Simulation summary

| Formula | Space group | experimental value | Method | Result |
|---|---|---|---|---|
| CrPd5Te | P4/mmm | - | r2SCAN | formation energy -0.2 eV/atom |
| Ni4PdAlP | P4/mmm | - | r2SCAN | Al quadrupolar coupling magnitude 0.555 MHz; highest Al NQR frequency 0.166 MHz; phosphorus electric field gradient (V_zz) 1.33 ×10²¹ V/m²; quadrupole asymmetry parameter for phosphorus 0.00 |
| ScMgAgGa | F-43m | - | r2SCAN | minimum Mg–Ag interatomic distance 2.88 Å; minimum Sc–Ag interatomic distance 2.88 Å; minimum Sc–Ga interatomic distance 2.88 Å |
| AgGa3Al | P6_3mc | - | r2SCAN | formation energy 0.1 eV/atom |
| VCrMnIr | F-43m | - | r2SCAN | magnitude of the V spin magnetic moment with spin-orbit coupling 1.31 μB; magnitude of the Cr spin magnetic moment with spin-orbit coupling 2.32 μB; magnitude of the Mn spin magnetic moment with spin-orbit coupling 3.67 μB; magnitude of the Ir spin magnetic moment with spin-orbit coupling 0.18 μB; net spin magnetic moment including spin–orbit interaction 2.91 μB per formula unit |
| Zr3IrC | Cmcm | - | r2SCAN | G-modulus 70.9 GPa; modulus of elasticity in tension 186 GPa; Poisson's coefficient ν 0.31; ρ 9.10 g/cc; bulk modulus −V(∂P/∂V) 168 GPa; universal anisotropy index (5G_V/G_R + K_V/K_R − 6) 0.33 |
| Y4In2O | I4/mmm | - | r2SCAN | mean Bader charge on yttrium atoms 1.55 e; mean Bader charge on indium atoms -2.33 e; mean Bader charge on oxygen atoms -1.55 e |
| Fe3OF7 | Cc | - | r2SCAN+U | oxygen electric field gradient (V_zz) -2.78 ×10²¹ V/m²; quadrupole asymmetry parameter for oxygen 0.24; O quadrupolar coupling magnitude 1.72 MHz; highest O NQR frequency 0.510 MHz |
| C8H16Au2N8Ni | C2/m | volume = 10.92 Å³/atom (193 K, diffraction) | r2SCAN+rVV10 | volume per atom 10 Å3/atom |
| C8H16HgN6S2 | C2/c | - | r2SCAN+rVV10 | sulfur electric field gradient (V_zz) 20.7 ×10²¹ V/m²; quadrupole asymmetry parameter for sulfur 0.64; S quadrupolar coupling magnitude 34.7 MHz; highest S NQR frequency 18.5 MHz |
| RhPtGa4 | P4/mmm | - | r2SCAN | rhodium electric field gradient (V_zz) -0.50 ×10²¹ V/m²; quadrupole asymmetry parameter for rhodium 0.00; gallium electric field gradient (V_zz) -1.41 ×10²¹ V/m²; quadrupole asymmetry parameter for gallium 0.85; Ga quadrupolar coupling magnitude 5.82 MHz; highest Ga NQR frequency 3.24 MHz |
| CuPdS2 | Pmna | - | r2SCAN | G-modulus 15.1 GPa; modulus of elasticity in tension 42.9 GPa; Poisson's coefficient ν 0.43; ρ 5.30 g/cc; bulk modulus −V(∂P/∂V) 88.5 GPa; universal anisotropy index (5G_V/G_R + K_V/K_R − 6) 12 |
| Ti3Ir2Au3 | P-62m | - | r2SCAN | second-order elastic constant C11 294 GPa; second-order elastic constant C12 152 GPa; second-order elastic constant C13 121 GPa; second-order elastic constant C33 297 GPa; second-order elastic constant C44 66.4 GPa |
| Hf4VZn3 | P4/mmm | - | r2SCAN | formation energy -0.2 eV/atom |
| CsPbFe2Br8 | Cm | - | r2SCAN+U+rVV10 | formation energy -1.0 eV/atom |
| CrRh5Ga4 | Pmmm | - | r2SCAN | G-modulus 81.6 GPa; modulus of elasticity in tension 216 GPa; Poisson's coefficient ν 0.32; ρ 10.3 g/cc; bulk modulus −V(∂P/∂V) 202 GPa; universal anisotropy index (5G_V/G_R + K_V/K_R − 6) 0.32 |